Simulation summary

## GaMnB (I4/mmm, #139)
DFT-r2SCAN results
density: 6.44 g/cm³
energy above competing phases: 265 meV/atom
cohesive energy: 4.13 eV/atom
states at Fermi level: 0.44 per eV per atom

## Al2OsFe5 (P-4m2, #115)
DFT-r2SCAN results
self-consistent anisotropy field in r2SCAN: 1.3 T
self-consistent magnetic hardness κ in r2SCAN: 0.66
self-consistent bound on the energy product in r2SCAN: 445 kJ/m³
magnetisation μ0M in r2SCAN: 1.50 T

## Na3BiO4 (P2/c)
DFT-r2SCAN results
energy to give off O2: 2.55 eV per molecule
mass that the first step gives off as O2: 4.7 %

## CrMn3NaTe5 (Ama2, #40)
DFT-r2SCAN results
bulk modulus: 49 GPa

## B2O3 (Cc, #9)
r2SCAN0 results
volume: 7.0 Å³ per atom
measured: B2O3 (P3121): volume 9.05 Å³/atom (diffraction)

## Cd2Na2OTe2 (I4/mmm, #139), pH: 7
a Pourbaix diagram (r2SCAN, with tabulated energies of ions and oxides) results
driving force to decompose in water at pH 7 and 1.23 V: 2.03 eV per atom
share of its atoms other than O and H that dissolve or leave as gas at pH 7 and 1.23 V: 56 %
volume of the solids with oxygen that it turns into at pH 7 and 1.23 V, over its own: 0.5

## Y4N2Se2S (C2/m)
AFQMC on cohesion (against r2SCAN) results
correction by AFQMC to the cohesive energy: 0.13 eV per atom

## As2PoTe2 (R-3m, #166)
r2SCAN+D4 results
volume: 29.2 Å³ per atom

## KBa5Hf4OsTcO18 (P2/m)
DFT-r2SCAN results
net magnetic moment: 0.00 μB per atom

## HfV2Co (P3m1)
DFT-r2SCAN results
volume: 14.6 Å³ per atom

## Al13Fe2Nb5 (I4/m, #87)
DFT-PBEsol results
net magnetic moment: 0.00 μB per atom

## cristobalite-type GeO2 (P4_12_12, #92)
DFT-r2SCAN results
net magnetic moment: 0.00 μB per atom